Computed values

| Compound | Symmetry | System | experiment | Theory | Remark | WF [eV] |
|---|---|---|---|---|---|---|
| LiYGa4 | P-6m2 | (11-20) surface, 4.4 Å film | - | r²SCAN | - | 4.13 |
| SnMoS₄ | - | substitutional tantalum on the molybdenum site in a sheet, 16.7% Ta doping | - | GGA-PBE | - | 5.92 |
| MgIn₅ | - | (101̄0)-oriented slab, t_film ≈ 10 Å, surface ∥ parent {11-20}_hex | - | GGA-PBEsol | - | 4.04 |
| (101̄0) hexagonal Pd₂Ge surface | P6̄2m, hexagonal | 5.8 Å thin film | - | rev-vdW-DF2 | - | 4.85 |
| TiZrNTe₂ | - | substitutional hafnium on the zirconium site in a sheet, 1-in-7 replacement | - | GGA-PBEsol | doubtful | 4.45 |
| tantalum nitride | - | (101̄0)-oriented slab, ≈8 Å thick, Ta → W substitution at the outermost Ta sites | - | GGA-PBEsol | - | 4.59 |
| (112̄0) ZrWC surface | P3m1, trigonal | 6.3 Å thin film | - | r²SCAN | - | 3.22 |
| PbSn | R-3m | (11-20) surface, 6.8 Å film | - | GGA-PBEsol | - | 3.89 |
| palladium ditelluride | - | (101̄0)-oriented slab, ≈10 Å thick, Te → Se substitution at the outermost Te sites | - | r²SCAN | - | 5.36 |
| orthorhombic NiGe | Pnma | (001) surface, 11.7 Å film | - | LDA | - | 4.53 |
| (110) L21 Co₂MnSi surface | - | 7.9 Å thin film | - | GGA-PBE | - | 4.75 |
| Ta | - | (111) film, about 13 Å thick, with Au for the outermost Ta | - | r²SCAN | - | 4.57 |
| (001) tantalum disilicide surface | I4/mmm, tetragonal | 16.3 Å thin film | TaSi2 (P6222): work function 4.71 eV (298 K) | GGA-PBEsol | - | 4.20 |
| Bi₂Sb₂SeSTe₄ | - | neutral tellurium vacancy defect (site 2 of 4) in a sheet, periodic cell with 20 atoms | - | RPBE+D3 | doubtful | 4.85 |
| PtTa2S2Se4 | - | sheet | - | GGA-PBE | doubtful | 5.33 |
| gold(I) bromide | - | substitutional tellurium on the bromine site in a sheet, 12.5% Te doping | - | GGA-PBEsol | doubtful | 5.17 |
| (100) ZrVSi surface | P4/nmm, tetragonal | 11.1 Å thin film | - | GGA-PBE | - | 3.89 |
| Al2Cu | - | (110) film, about 12 Å thick, with In for the outermost Al | - | GGA-PBEsol | - | 4.31 |
| NbP | I41md | (110) surface, 4.7 Å film | - | GGA-PBE | - | 4.54 |
| (101̄0) IrCo₃Ni₂ surface | P3̄m1, trigonal | 4.4 Å thin film | - | GGA-PBEsol | - | 4.91 |
| ReFe3 | P63/mmc | (0001) surface, 6.1 Å film | - | GGA-PBEsol | doubtful | 5.02 |
| 4Hc-tantalum diselenide | P6₃mc, hexagonal | two-dimensional structure, 2L | TaSe2 (P63/mmc): work function 5.5 eV (film, 4 layers, in-situ ultraviolet photoemission) | LDA | - | 5.68 |
| (010) Ta₂WCN₂ surface | Amm2, orthorhombic | 13.8 Å thin film | - | GGA-PBE | - | 4.43 |
| (101̄0) Ta₂NbC₃ surface | P3̄m1, trigonal | 5.5 Å thin film | - | GGA-PBE | - | 4.28 |